We ran DFT (LDA) on orthorhombic TaNbGe₄ (space group F222) and found that its electronic density of states near the Fermi level (within about 0.2 eV) is 0.355 states/eV per atom.

When β-NaFeO2-type magnesium silicon nitride (+2% axial strain in the [100] direction) is calculated with DFT-PBE, the distance from magnesium to the furthest atom in its first coordination sphere is 2.140 Å and the mean strain normal to the load axis is -0.500 %.

We ran rigid-ion Morse (force field) on orthorhombic Zr₂TiSiO₈ (space group Cmmm) and found that its arithmetic mean of the Voigt and Reuss shear moduli is 123.0 GPa, its Hill-averaged Young's modulus is 319.7 GPa, its Poisson's ratio (Voigt–Reuss–Hill average) is 0.300, its polycrystalline longitudinal elastic wave velocity vl is 9.426 km s⁻¹, its aggregate shear-wave velocity VS is 5.040 km s⁻¹ and its Debye temperature from elastic wave velocities is 752.6 K.

We ran TPSS on rhombohedral NiCu₂Al (space group R3̄m) and found that its calculated band-gap energy is 0.00 eV.

When tetragonal GeSi₅N₈ (space group I4̄) (-0.75% axial strain in the [110] direction) is calculated with DFT (LDA), the E_strain is 0.667 meV/atom and the uniaxial stress (tension positive) is -2.775 GPa.

We ran DFT-PBE on rhombohedral SrFe₂HfO₆ (space group R3) and found that its formation energy from the elements is -2.26 eV per atom.

When rhombohedral Nb₇Co₆ (space group R3̄m) (ε_biax = +1.5% in the (0001) plane) is calculated with DFT-PBE, the unit cell dimension a is 5.047 Å, the cell parameter along the c axis is 25.78 Å, the D_calc is 8.795 g/cm³, the mean NN distance is 2.550 Å, the min. Co–1NN distance is 2.457 Å and the distance from cobalt to the furthest atom in its first coordination sphere is 3.039 Å.

We ran MACE-MPA-0 (machine-learned potential) on CaAl2HfO6 (space group R32) and found that its volume per atom is 10.1 Å^3/atom.

We ran DFT-PBE on ruthenium metal (ε_biax = -0.8% in the (101̄0) plane) and found that its electronic density of states near the Fermi level (within about 0.2 eV) is 0.801 states/eV per atom, its average Fermi velocity is 6.772 10⁵ m/s, its E_strain is 3.685 meV/atom and its mean biaxial stress (tension positive) is -5.394 GPa.

When tetragonal CsRbFe₂F₈ (space group P4/nmm) is calculated with PBE+U, the formation energy from the elements is -2.86 eV per atom.

We ran LDA (VWN) on ScGe2SbTe5 (space group P3m1) (+1.6% uniaxial strain along [1-100]) and found that its calculated band-gap energy is 0.37 eV.

When monoclinic BaCaMg₄As₄ (space group P2/m) is calculated with LAK, the volume per atom is 25.7 Å^3/atom.

When orthorhombic Sn₂PbSi (space group Pmm2) (ε_biax = +1.5% in the (001) plane) is calculated with PBEsol+D3(BJ) (remark: doubtful), the electronic density of states near the Fermi level (within about 0.2 eV) is 0.140 states/eV per atom.

We ran DFT-PBE on monoclinic MoW₄Ge₃Si₇ (space group Cm) (remark: doubtful: it includes the strain energy of another functional's geometry) and found that its formation energy from the elements is -0.22 eV per atom.

We ran DFT-PBEsol on rhombohedral CaLa₂SnO₆ (space group R3̄) (external pressure of 3 GPa) (remark: without LO-TO splitting) and found that its highest phonon wavenumber at q = 0 (without LO–TO splitting) is 652 cm-1.

We ran PBE+D3(BJ) on 1T-hafnium disulphide (space group P3̄m1) (ε_biax = -1.5% in the (0001) plane) and found that its E_strain is 5.571 meV/atom and its mean biaxial stress (tension positive) is -2.719 GPa.

We ran DFT (LDA) on a nanosheet of stannous oxide (remark: doubtful: it relaxed to a cell whose proportions differ from the given one's by over 8%; without LO-TO splitting) and found that its highest phonon wavenumber at q = 0 (without LO–TO splitting) is 586 cm-1.

When a sheet of InGaSSe (-0.5% biaxial strain in its plane) is calculated with DFT-r2SCAN, the mean NN distance is 2.444 Å, the distance between the outermost atomic planes is 5.186 Å, the min. S–1NN distance is 2.351 Å and the distance from sulfur to the furthest atom in its first coordination sphere is 2.551 Å.

When a nanosheet of ZnHgBr₄ (biaxial in-plane strain ε = +1.2%) is calculated with SCAN, the ionisation energy is 7.13 eV.

We ran DFT (LDA) on tetragonal La₂Ag₂Zr₃O₁₀ (space group I4/mmm) and found that its volume per atom is 13.7 Å^3/atom.

In experiments on unstrained CaF2 (fluorite, Fm-3m), the highest zone-centre phonon is 320 cm⁻¹ (Raman spectroscopy). We ran PBE+D3(BJ) on CaF2 (space group Fm-3m) (-0.75% uniaxial strain along [110]) (remark: without LO-TO splitting) and found that its highest phonon wavenumber at q = 0 (without LO–TO splitting) is 322 cm-1.

Experimentally, unstrained La2CuO4 (Cmce) has a volume of 13.63 Å³/atom (diffraction). When high-temperature tetragonal lanthanum copper oxide (ε_biax = +2.4% in the (110) plane) is calculated with PET-MAD-S 1.6 (machine-learned potential), the volume per atom is 13.7 Å^3/atom.

We ran AM05 on monoclinic CuInW₂O₈ (space group C2/c) (ε_biax = -1% in the (001) plane) and found that its E_strain is 1.354 meV/atom and its mean biaxial stress (tension positive) is -1.978 GPa.

Measurements on MnSO4 (Cmcm) find a formation enthalpy of -1047 kJ/mol (298 K). When orthorhombic manganese sulphate (space group Cmcm) (ferromagnetic order) is calculated with r²SCAN+rVV10 (remark: doubtful: it includes the strain energy of another functional's geometry), the formation energy from the elements is -1.84 eV per atom.